First-principles data

Task: estimate the PBE result for a Mg_Al center (site 2 of 4) in Al₇P₃As₄ [#5] (site fraction 1/14).
Answer: length of lattice vector a 12.65 Å, unit-cell parameter b 5.667 Å, c lattice constant 8.927 Å, mean distance between the dopant and its 4 nearest neighbours 2.555 Å and change in cell volume per atom 1.153 %

Task: estimate the PBE result for an O_N center (next to 6 Al) in Al₃ScN₄ [#221] (6.25% O doping).
Answer: length of lattice vector a 4.224 Å, mean distance between the dopant and its 6 nearest neighbours 2.183 Å and change in cell volume per atom 0.333 %

Q: What does PBEsol give for an isolated sheet of PtSnS₂Se₂?
A: The length of lattice vector a is 3.678 Å, the unit-cell parameter b is 6.356 Å and the thickness t measured between outermost atomic centres is 2.858 Å.

Q: What does PBEsol give for BVS₄ [#82]?
A: The length of lattice vector a is 5.045 Å, the c lattice constant is 9.106 Å, the theoretical density is 2.723 g/cm3, the mean NN distance is 1.965 Å and the closest atom–atom distance is 1.926 Å.

Task: estimate the PBEsol result for an O_N center in GaInNAs [#156] ((0001) biaxial strain ε∥ = +2.4% (ordered-cell indexing), 1 of 9 sublattice sites).
Answer: length of lattice vector a 3.692 Å, c lattice constant 6.490 Å, mean distance between the dopant and its 4 nearest neighbours 2.312 Å and change in cell volume per atom 0.017 %

Q: What does r2SCAN give for Ni₂LaP₂ [#139]?
A: The length of lattice vector a is 3.991 Å, the c lattice constant is 9.698 Å, the theoretical density is 6.843 g/cm3, the mean NN distance is 2.452 Å and the closest atom–atom distance is 2.288 Å.
As measured, it has a = 4.014, c = 9.647 Å (room-temperature powder XRD).

Task: estimate the PBE result for F substituting for O (site 4 of 8) in HfZrTi2O8 [Pmm2] (1 in 16).
Answer: length of lattice vector a 3.948 Å, unit-cell parameter b 3.966 Å, c lattice constant 10.12 Å, mean distance between the dopant and its 3 nearest neighbours 2.247 Å and change in cell volume per atom 1.156 %

Task: estimate the r2SCAN result for Al₅B₂P₇ [#8].
Answer: length of lattice vector a 6.417 Å, unit-cell parameter b 25.76 Å and c lattice constant 3.648 Å

Q: What does PBEsol give for a Li_Zn center in zinc telluride [#119] (+1.5% equibiaxial strain parallel to (001), Li doping level 25%)?
A: The length of lattice vector a is 4.356 Å, the c lattice constant is 5.925 Å, the mean distance between the dopant and its 4 nearest neighbours is 2.678 Å and the change in cell volume per atom is -0.134 %.

Task: estimate the PBE result for PdRuGdSi₂ [#119].
Answer: length of lattice vector a 4.089 Å and c lattice constant 10.14 Å

Task: estimate the PBE result for nickel disilicide [#225].
Answer: length of lattice vector a 5.444 Å, theoretical density 4.729 g/cm3, mean NN distance 2.357 Å and closest atom–atom distance 2.357 Å
In experiments on it, a = 5.395 Å (fluorite) and the density is 4.83 g/cm³.

Q: What does PBE give for an In_Nb center in Ta₃NbO₈ [#123] (site fraction 1/4)?
A: The length of lattice vector a is 3.503 Å, the c lattice constant is 11.46 Å, the mean distance between the dopant and its 8 nearest neighbours is 2.999 Å and the change in cell volume per atom is 11.90 %.

Task: estimate the PBEsol result for a Bi_Te center in CdPbTe₂ [#166] (site fraction 1/14).
Answer: length of lattice vector a 4.398 Å, c lattice constant 21.29 Å, mean distance between the dopant and its 6 nearest neighbours 3.100 Å and change in cell volume per atom 0.033 %

Q: What does r2SCAN give for a La_Th center in Al₂Au₂Th [#129] (25% La doping)?
A: The length of lattice vector a is 4.414 Å, the c lattice constant is 10.41 Å, the mean distance between the dopant and its 16 nearest neighbours is 3.401 Å and the change in cell volume per atom is 0.757 %.

Task: estimate the PBEsol result for In substituting for Ag (next to 2 Ag, 2 Cu, 4 Ni and 4 Sn) in AgCuNiSn [Pm] (25% In).
Answer: length of lattice vector a 5.284 Å, unit-cell parameter b 4.230 Å, c lattice constant 5.491 Å, mean distance between the dopant and its 12 nearest neighbours 2.859 Å and change in cell volume per atom 3.459 %

Task: estimate the PBEsol result for an isolated sheet of SnZrSe₄.
Answer: length of lattice vector a 3.714 Å, unit-cell parameter b 6.686 Å, mean NN distance 2.685 Å, thickness t measured between outermost atomic centres 3.200 Å and average nearest-neighbor distance around Zr (CN = 6) 2.688 Å

Q: What does r2SCAN give for AlN [F-43m]?
A: The length of lattice vector a is 4.370 Å, the theoretical density is 3.263 g/cm3, the mean NN distance is 1.892 Å and the average nearest-neighbor distance around Al (CN = 4) is 1.892 Å.
When AlN (F-43m) is measured, a = 4.38 Å (zincblende, 298 K). When AlN (point group 6mm, P63mc) is measured, the density is 3.26 g/cm³.

Q: What does PBE give for an As_P center in wurtzite aluminium phosphide (site fraction 1/18)?
A: The length of lattice vector a is 3.896 Å, the c lattice constant is 6.389 Å, the mean distance between the dopant and its 4 nearest neighbours is 2.452 Å and the change in cell volume per atom is 0.662 %.

Task: estimate the r2SCAN result for a Sb_Ge center (next to 4 Ge) in Ge₂Si [#119] (site fraction 1/20).
Answer: length of lattice vector a 3.971 Å, c lattice constant 16.88 Å, mean distance between the dopant and its 4 nearest neighbours 2.632 Å and change in cell volume per atom 1.874 %

Q: What does PBEsol give for a (10-10) film of TiMoN2 (about 7 Å thick)?
A: The length of lattice vector a is 2.832 Å, the unit-cell parameter b is 5.528 Å, the mean NN distance is 2.067 Å and the thickness t measured between outermost atomic centres is 6.116 Å.

Q: What does PBEsol give for a (110)-cut slab of RhMn (≈8-Å-thick layer)?
A: The length of lattice vector a is 2.988 Å, the unit-cell parameter b is 4.225 Å, the mean NN distance is 2.526 Å and the thickness t measured between outermost atomic centres is 6.459 Å.

Q: What does r2SCAN give for an Ir_Ru center in half-Heusler RuTaSb (site fraction 1/8)?
A: The length of lattice vector a is 6.160 Å, the mean distance between the dopant and its 8 nearest neighbours is 2.689 Å and the change in cell volume per atom is 0.308 %.

Q: What does PBE give for a Zn_Mg center in Sn₄RuMg [#140] (site fraction 1/4)?
A: The length of lattice vector a is 6.847 Å, the c lattice constant is 11.31 Å, the mean distance between the dopant and its 10 nearest neighbours is 2.962 Å and the change in cell volume per atom is -0.713 %.

Task: estimate the PBEsol result for vysotskite (palladium(II) sulfide) [#84].
Answer: length of lattice vector a 6.403 Å and c lattice constant 6.577 Å
As measured, PdS (P42/m) has a = 6.429, c = 6.611 Å (tetragonal, single crystal, X-ray diffraction).